First-principles data

Ga₄N₃P in Cm by LAK (remark: doubtful: it includes the strain energy of another functional's geometry) -> formation energy -0.4 eV/atom
Fe₃Ga₄Mn in R3 by PBEsol+DMFT -> largest lasting moment of a d shell in the paramagnet 2.611 μB, largest instantaneous moment of a d shell 3.001 μB
NbO₈P₂Rb in C2/m by PET-OMAD-S (machine-learned potential) (remark: doubtful: the cell is unstable against strain in DFT) -> shear modulus (Hill average) 16.48 GPa, Young's modulus (Hill average) 41.16 GPa, Poisson's ratio (Hill average) 0.249, longitudinal speed of sound in a polycrystal 3.948 km/s, transverse speed of sound in a polycrystal 2.283 km/s, elastic Debye temperature 298.7 K
PdSe₂ in Pa-3 by DFT (r2SCAN) -> lattice constant a 6.236 Å, density 7.239 g/cm³, mean distance to the nearest neighbour 2.467 Å, shortest distance from Pd to its first shell of neighbours 2.617 Å, longest distance from Pd to its first shell of neighbours 2.617 Å; vs measured: PdSe2 (distorted pyrite-type orthorhombic, Pbca): density = 6.77 g/cm³
Cl₅Cs₃Mn in I4/mcm by PET-OMat-S (machine-learned potential) -> formation energy -1.9 eV/atom
Hf₂N in I4₁/amd, uniaxial strain ε = +0.8% along [110] by DFT (r2SCAN) -> volume 15 Å³/atom
Ga4NP3 in P3m1, at 3 GPa by PET-OMat-S+D3(BJ) (machine-learned potential) -> volume 17 Å³/atom
BrIrSe in Pmmn by HSE06+D3(BJ) -> computed smallest direct gap 0.741 eV
Ge7C in Pm by SevenNet-0 (machine-learned potential) (remark: doubtful: it relaxed to a cell whose proportions differ from the given one's by over 8%) -> lowest optical phonon at the zone centre (negative if imaginary) 47.33 cm⁻¹
HfSi₃Ti₂ in C2 by hybrid DFT (HSE06) -> density of states within about 0.4 eV of the Fermi level 0.306 states/eV per atom
AlCuIrNi in Pmmm by DFT (r2SCAN) -> volume 12 Å³/atom
PdNb2S6 in C2/m, +2% uniaxial strain along [010], other dimensions held by HSE06+D3(BJ) (remark: doubtful) -> computed smallest direct gap 0.735 eV
I₆In₂Sn in R3 by HSE06+D3 -> density 4.442 g/cm³, mean distance to the nearest neighbour 2.823 Å, lattice constant a 7.665 Å, mean distance from the In site to its 4 nearest neighbours 2.769 Å
Hg₄S₂Se₃Zn in Imm2 by DFT (r2SCAN) -> formation energy -0.3 eV/atom
C₄H₄N₈O₂ in P2₁/c, under 3 GPa pressure by r2SCAN+D3(BJ) -> volume 9 Å³/atom; vs measured: C4H4N8O2 (P21/c) at ambient pressure: volume = 10.03 Å³/atom (153 K, diffraction)
Ba2GaO4 in I4/mmm by DFT-PBEsol -> volume 15 Å³/atom